trigonal Ba2Mg6Ge3 (P31m), neutral point defect N_i, 33-atom cell
functional: DFT (r2SCAN)
largest shift of a host atom: 0.266 Å

orthorhombic Y2PdCuAl4 (Amm2), (010) facet, 6.4 Å film
functional: AM05
work function: 3.57 eV

orthorhombic Hf4Bi5Sb3 (Fmm2)
functional: PET-MAD-S 1.6 (machine-learned potential)
volume: 25.9 Å³/atom

inverse spinel NiCo2O4 (Imma), neutral point defect Vac_O (next to 3 Co and 1 Ni), 28-atom cell
functional: DFT (r2SCAN)
mean outward shift of the defect site's first shell of neighbours: 0.016 Å
largest shift of a host atom: 0.170 Å

KLi2F3 (I4/mmm), (100) surface, 5.6 Å film
functional: hybrid DFT (HSE06)
electron affinity: 0.83 eV

monoclinic ordered Sr0.2Ca0.8S (C2/m)
functional: hybrid DFT (HSE06)
theoretical band gap: 3.42 eV

monoclinic ordered Cd0.25Zn0.75S (Cm), (010) facet, 7.7 Å film
functional: hybrid DFT (HSE06)
theoretical band gap: 3.46 eV
measured: Cd0.25Zn0.75S (alloy, P63mc): band gap = 3.2 eV (film, optical absorption)

MAX-phase Mo2GaC, point defect Ta_Mo, 1 in 16
functional: DFT (r2SCAN)
substitution energy: -0.85 eV

hexagonal Hf3IrAu2Al3 (P-62m), (10-10) facet, 5.8 Å film
functional: DFT-LDA
theoretical band gap: 0.00 eV

hexagonal GdNiAl (P-62m)
functional: DFT (PBEsol)
bulk modulus: 96 GPa

rhombohedral Al4Hf2ZrC6 (R3m), point defect Sn_Al (site 3 of 4), 1 in 16
functional: rev-vdW-DF2
density of states within about 0.4 eV of the Fermi level: 0.123 states/eV per atom

Mn4FeAl5 (P4/mmm), (110) surface, 7.9 Å film
functional: DFT (PBEsol)
surface energy: 2.23 J/m2

FeCo14Ge (P4/mmm)
functional: DFT (r2SCAN)
lattice constant a: 4.985 Å
lattice constant c: 7.126 Å

hexagonal La3Au2Ag3 (P-62m), (10-10) facet, 6.4 Å film
functional: DFT (PBEsol)
remark: doubtful
density of states within about 0.2 eV of the Fermi level: 0.726 states/eV per atom

tetragonal Y2AuSi2 (P4/mbm), (100) facet, 6.8 Å film
functional: DFT-LDA
remark: doubtful: it includes the strain energy of another functional's geometry
surface energy: 1.65 J/m2

MgBeSi2As4 (I-4), Sb substituting for Si (site 2 of 2), 1 in 16
functional: WC
remark: doubtful: it includes the strain energy of another functional's geometry
substitution energy: 1.16 eV

hexagonal Sc8Se (P-62m), neutral point defect Sc_i, 27-atom cell, Se-rich
functional: TPSS
remark: doubtful: it includes the strain energy of another functional's geometry
defect formation energy: 3.20 eV

orthorhombic In6TaVO8 (Pmm2)
functional: DFT (PBEsol)
mean electron mass: 0.66 m_e

tetragonal ordered GaP0.2As0.8 (I-4m2), (100) facet, 7.9 Å film
functional: WC
ionization energy: 5.00 eV

hexagonal GeO2, (10-11) facet, 3.4 Å film
functional: r2SCAN+D3(BJ)
surface energy: 1.26 J/m2

trigonal BaSr4Nb4O15 (P3m1)
functional: N12
remark: doubtful
hole mass (harmonic mean over directions): 1.687 m_e

monoclinic CuVO3 (Cm)
functional: DFT (r2SCAN)
theoretical smallest direct gap: 1.204 eV

cubic Ba3Fe2O5Br2 (I213), point defect F_O (4-fold site), 1 in 10
functional: DFT (r2SCAN)
remark: not the ground state
net spin moment of the cell: 19 μB
largest spin moment on one atom: 3.722 μB

V5GaAl2, slab model of the (100) surface, about 9 Å thick ({110} on the underlying tetragonal axes), with In for the outermost Al
functional: SCAN+rVV10
density of states within about 0.2 eV of the Fermi level: 0.785 states/eV per atom

tetragonal Nb2Cu (I4/mcm), (101) facet, 7.6 Å film
functional: r2SCAN+SOC
remark: doubtful: it includes the strain energy of another functional's geometry
surface energy: 2.43 J/m2

BaSn2Te3 (Pmc21), (110) surface, 8.2 Å film
functional: DFT-LDA
remark: doubtful: it includes the strain energy of another functional's geometry
surface energy: 0.52 J/m2

rhombohedral AlBN2 (R3m), (11-20) facet, 5.7 Å film
functional: GW (G0W0@r2SCAN)
theoretical smallest direct gap: 4.989 eV

orthorhombic ScSCl (Pmmn)
functional: r2SCAN+D3(BJ)
lattice constant a: 3.676 Å
lattice constant b: 5.094 Å
lattice constant c: 7.333 Å

orthorhombic Li5NBr2 (Immm), (010) facet, 9.0 Å film
functional: DFT (PBEsol)
electron affinity: 1.78 eV

rhombohedral Co3Cu4 (R-3m)
functional: DFT (r2SCAN)
energy of formation: 0.10 eV/atom

monoclinic SrPdSi2Ge (C2)
functional: DFT (r2SCAN)
density of states within about 0.4 eV of the Fermi level: 0.313 states/eV per atom
energy of mixing from SrPdSi3 and SrPdGe3 in the I4mm structure: 12.06 meV/atom

orthorhombic PuNiC2 (Amm2), point defect S_C, 25% S
functional: PBEsol+SOC
remark: doubtful: the average over energy may be far from the value at the Fermi level itself, and can even change the other way
density of states within about 0.4 eV of the Fermi level: 1.308 states/eV per atom